Calculated properties

monoclinic MgTi$_{5}$N$_{6}$ [#12] / HSE06 / calculated E$_{gap}$: 0.00 eV
orthorhombic ZnTa$_{2}$O$_{6}$ (zinc tantalate) [#60] / HSE06 / calculated E$_{gap}$: 4.69 eV [expt.: band gap 4.36 eV]
monoclinic Co$_{2}$IO$_{6}$ [#10] / HSE06 / calculated E$_{gap}$: 1.79 eV
tetragonal SrAgAu$_{2}$In [#119] / r2SCAN / calculated E$_{gap}$: 0.00 eV
CrCo3Ni [P-1] / r2SCAN / calculated E$_{gap}$: 0.00 eV
hexagonal Sc$_{3}$Ni$_{2}$Ag$_{3}$ [#189] / r2SCAN / calculated E$_{gap}$: 0.00 eV
rhombohedral NaInSe$_{2}$ [#166] / GW (G0W0 from r2SCAN) / calculated E$_{gap}$: 2.27 eV
tetragonal ZrTiGe [#139] / r2SCAN / calculated E$_{gap}$: 0.00 eV
tetragonal AgHg$_{2}$AlTe$_{4}$ [#121] / GW (G0W0 from r2SCAN) / calculated E$_{gap}$: 1.00 eV
tetragonal SrCa$_{2}$BiP [#123] / HSE06 / calculated E$_{gap}$: 0.39 eV
Tl2WBr4Cl2 [C2/m] / HSE06 / calculated E$_{gap}$: 1.07 eV
orthorhombic TlScP$_{2}$S$_{6}$ [#43] / r2SCAN+rVV10 / calculated E$_{gap}$: 2.59 eV
monoclinic Ba$_{4}$SiSeI$_{2}$ [#10] / HSE06 / calculated E$_{gap}$: 0.33 eV
monoclinic Sr$_{2}$Pd$_{6}$Ge [#12] / HSE06 / calculated E$_{gap}$: 0.00 eV
orthorhombic Mn$_{3}$O$_{2}$F$_{4}$ [#31] / r2SCAN+U / calculated E$_{gap}$: 0.34 eV
tetragonal FeOsZn [#129] / r2SCAN / calculated E$_{gap}$: 0.00 eV
orthorhombic Tl$_{2}$TiO$_{3}$ [#62] / HSE06 / calculated E$_{gap}$: 2.82 eV
orthorhombic MgZnPdO$_{4}$ [#74] / HSE06 / calculated E$_{gap}$: 2.40 eV
orthorhombic Rb$_{2}$NiMnS$_{4}$ [#70] / HSE06 / calculated E$_{gap}$: 0.00 eV
monoclinic RbYHg$_{2}$F$_{8}$ [#12] / r2SCAN / calculated E$_{gap}$: 3.08 eV
cubic Zr$_{6}$Zn$_{23}$C [#225] / r2SCAN / calculated E$_{gap}$: 0.00 eV
Ti4Sn2CN [P-3m1] / r2SCAN / calculated E$_{gap}$: 0.00 eV
rhombohedral Li$_{3}$Tl(NO$_{3}$)$_{4}$ [#155] / r2SCAN / calculated E$_{gap}$: 3.42 eV
tetragonal GaPO$_{4}$ (gallium phosphate) [#82] / HSE06 / calculated E$_{gap}$: 6.82 eV [expt.: GaPO4 (P3121): band gap 7.1 eV]
tetragonal Li$_{2}$AcNpF$_{8}$ [#82] / HSE06 / calculated E$_{gap}$: 4.08 eV
tetragonal La$_{5}$Zn$_{4}$Ge [#123] / r2SCAN / calculated E$_{gap}$: 0.00 eV
orthorhombic Cu$_{2}$CdSiSe$_{2}$S$_{2}$ [#42] / HSE06 / calculated E$_{gap}$: 1.90 eV
SrAl2SiO3N2 [P212121] / HSE06 / calculated E$_{gap}$: 5.29 eV
monoclinic AgBi$_{2}$F$_{8}$ [#12] / HSE06 / calculated E$_{gap}$: 2.14 eV
triclinic TaS$_{2}$BrCl [#2] / HSE06 / calculated E$_{gap}$: 2.39 eV
tetragonal Ba$_{2}$Ag$_{2}$SeSF$_{2}$ [#99] / HSE06 / calculated E$_{gap}$: 2.38 eV
monoclinic Y$_{2}$Mn$_{4}$Cu$_{3}$C$_{3}$ [#15] / r2SCAN / calculated E$_{gap}$: 0.00 eV